First-principles data

Ni2HfSi2 (I4/mmm, #139), (100) face, d_slab = 7.5 Å / RPBE / work function: 4.55 eV
WMoSi4 (P21/m), (010) surface, 9.1 Å film / PBE / work function: 4.29 eV
Pd (Fm-3m), (111) surface, 13.4 Å film / PW91 / work function: 5.35 eV; vs experiment: work function = 5.55 eV ((111) face)
Ni2PAs (C2/m, #12), (010) face, d_slab = 7.0 Å / PBEsol / work function: 4.91 eV
tetragonal LaC2 (I4/mmm), (110) surface, 11.2 Å film / r2SCAN / work function: 2.23 eV
Nb3V (Pmma), (100) surface, 4.8 Å film / PBEsol / work function: 3.75 eV
Sc2In, (10-10) film, about 9 Å thick, with Hf for the outermost Sc / PBEsol / work function: 4.01 eV
dhcp Co, (0001) face, d_slab = 4.0 Å / LDA / work function: 5.37 eV; vs experiment: Co (hcp, P63/mmc): work function = 5.1 eV ((0001) face, 300 K, photoemission)
CuZrHf (I4mm, #107), (100) face, d_slab = 6.3 Å / PBEsol / work function: 3.89 eV
LaIrP (I41md), (110) surface, 5.8 Å film / PBE / work function: 3.23 eV
delta-Ni3Nb, (100) face, d_slab = 8.4 Å / LDA / work function: 4.65 eV
PbSn3O4, Sb substituting for Pb in a sheet, 1 in 4 / revPBE+D3 (remark: doubtful) / work function: 1.78 eV
Ba2GeSi (Amm2, #38), (010) face, d_slab = 10.0 Å / WC / work function: 2.70 eV
Al (Fm-3m, #225), (001) face, d_slab = 14.1 Å / r²SCAN+D3(BJ) / work function: 4.28 eV; vs experiment: work function = 4.41 eV (fcc, (001) face)
PtHfSe2Te2, Zr_Hf center in a sheet, site fraction 1/6 / LDA (remark: doubtful) / work function: 4.56 eV
CrMoSi2 (P21, #4), (001) face, d_slab = 14.1 Å / PBEsol / work function: 4.22 eV